Formula	Symmetry	Case	observed	Theory	V/N [Å³ per atom]
GeHfO4	I4_1/a	+1.2% (001) biaxial strain	unstrained GeHfO4 (I41/a): volume 10.34 Å³/atom (diffraction)	r²SCAN	10.5
anatase TiO2	I41/amd	+1.6% uniaxial strain along [001]	unstrained TiO2 (I41/amd): volume 11.17 Å³/atom (diffraction)	LDA	11.1
PtV5	Cmmm	-	-	HSE	13.2
B2NbV	Pmc2_1	-	-	HSE	10.1
RbNa2Sc3Te6	Cm	-	-	r²SCAN	31.4
CdMg4O6Zn	P-3m1	-	-	vdW-DF3-opt2	10.1
CsF3K2	P-3m1	-	-	WC	21.1
NbPd	P4/nmm	-	-	GGA-PBEsol	16.1
F5Fr2Rh	P4/mmm	-2% (001) biaxial strain	-	GGA-PBEsol	21.9
AlSeTe3TlZn	P1	-	-	vdW-DF2	35.0
NaCl-type SbY	-	-	volume 29.28 Å³/atom (diffraction)	r²SCAN	29.9
CrSn2	I4/mmm	-	CrSn2 (Fddd): volume 19.60 Å³/atom (diffraction)	r²SCAN	18.5
CaCuSb	P6_3/mmc	-	volume 23.29 Å³/atom (diffraction)	PET-OMat-S (machine-learned potential)	23.6
Al2CuNi	R3m	-	-	revTPSS	12.6
AgCoP	P4/nmm	-	-	r²SCAN	14.0
Ag5Au	P-62m	-	-	AM05	16.7